Computed values

DFT-PBEsol run on C4Si3W in Amm2 finished: elastic Debye temperature = 631.4 K
DFT (r2SCAN) run on NaLuS2 in R-3m, +1.5% biaxial strain in the (0001) plane finished: volume = 22 Å³/atom; vs expt.: unstrained NaLuS2 (R-3m): volume = 21.49 Å³/atom (293 K, diffraction)